First-principles data

tetragonal BaFe2PAs (I4mm, No. 107) by LDA -> mean density of states in a window of roughly ±0.2 eV centred on EF 0.558 states/eV per atom
orthorhombic sodium silver sulfide (Na3AgS2) (Ibam, No. 72), neutral S antisite on the Ag site, 24 atoms per supercell, pure elements as reference by PBE+D3(BJ) (remark: doubtful: it includes the strain energy of another functional's geometry) -> defect formation enthalpy ΔHf 0.91 eV
TiMoSe4 (P-6m2) by r2SCAN+D3(BJ) -> lattice constant a 3.386 Å, c-axis lattice parameter 12.82 Å
monoclinic magnesium vanadium oxide (MgV2O6) (C2/m, No. 12), (110) slab, t_film = 13.0 Å by PBE (remark: doubtful: it includes the strain energy of another functional's geometry) -> surface formation energy 0.48 J/m2
Au, (111) slab, t_film = 7.2 Å by LDA (remark: doubtful: it includes the strain energy of another functional's geometry) -> surface formation energy 1.21 J/m2 [measured: Au (Fm-3m): mean surface energy = 1.4 J/m² (solid-vapor)]
GaInPSb (R3m), (11-20) surface, 4.2 Å film by PBEsol -> E_vac − E_CBM 3.74 eV
w-BN (P63mc), (11-20) surface, 7.7 Å film by HSE06@PBE -> calculated Eg^dir 5.729 eV [measured: BN (hexagonal (h-BN), P63/mmc): smallest direct gap = 6.45 eV (film, doped, 300 K, photocurrent excitation spectroscopy)]
hexagonal tantalum niobium nitride (Ta5NbN6) (P-62m, No. 189), (10-10) slab, t_film = 13.5 Å by LDA -> mean density of states in a window of roughly ±0.2 eV centred on EF 0.398 states/eV per atom
β-Si3N4, neutral N vacancy (site 2 of 2), 42-atom simulation cell, N-rich chemical potentials by PBE (remark: doubtful: it includes the strain energy of another functional's geometry) -> defect formation enthalpy ΔHf 5.73 eV
trigonal Fe-Co-Ni-Pd compound Fe3Co3NiPd2 (P31m, No. 157) by PBEsol -> magnetization M 1.58 μB per atom
cubic Cs-Hg compound CsHg2 (Fd-3m, No. 227), Sn-for-Hg substitution, with 25% tin by SCAN (remark: doubtful) -> mean density of states in a window of roughly ±0.4 eV centred on EF 0.458 states/eV per atom
MnPtSe2S2, ultrathin sheet by HSEsol -> highest spin moment of any atom 3.590 μB
tetragonal TeMoO6 (P4cc, No. 103) by PBEsol -> ΔHf -1.37 eV atom⁻¹
monoclinic Cd4S2SeTe (Cm, No. 8), (010) slab, t_film = 8.6 Å by HSE06@PBE -> calculated band-gap energy 2.28 eV
monoclinic SnGeS4 (P2/m, No. 10), ultrathin sheet, 2-layer by LDA -> calculated Eg^dir 1.036 eV
orthorhombic lithium phosphide (LiP5) (Pna21, No. 33), (100) slab, t_film = 10.5 Å by PBE -> nearest-neighbor distance averaged over all atoms 2.276 Å, film thickness (nucleus to nucleus) 9.106 Å, closest atom–atom distance 2.186 Å
orthorhombic SnSiO4 (C2221, No. 20), (110) slab, t_film = 10.5 Å by PBE -> nearest-neighbor distance averaged over all atoms 1.709 Å, film thickness (nucleus to nucleus) 8.002 Å, closest atom–atom distance 1.618 Å
orthorhombic tantalum oxide (Ta2O5) (Cmmm, No. 65), Ti-for-Ta substitution, sublattice concentration 1/8 by SevenNet-0+D3(BJ) (machine-learned potential) -> substitution energy 1.33 eV
monoclinic vanadium tungsten oxide (VWO4) (Pc, No. 7) by revPBE -> magnetization M 0.17 μB per atom
Cr3Si-type Nb3Al, Zr-for-Nb substitution, sublattice concentration 1/24 by PBEsol -> lattice constant a 5.155 Å, mean distance between the dopant and its 14 nearest neighbours 3.029 Å, change in average atomic volume 0.891 %
hexagonal Ca2Cl3Br (P-6m2, No. 187), (11-20) slab, t_film = 11.8 Å by PBEsol -> surface formation energy 0.12 J/m2
monoclinic hafnium zirconium titanium silicide (HfZrTi2Si8) (Cm, No. 8) by PET-MAD-S 1.6 (machine-learned potential) -> ΔHf -0.57 eV atom⁻¹
InGaPAs (R3m) by WC -> ΔHf -0.22 eV atom⁻¹
zirconium vanadium sulfide (ZrVS4), ultrathin sheet by PBEsol -> vacuum work function 5.77 eV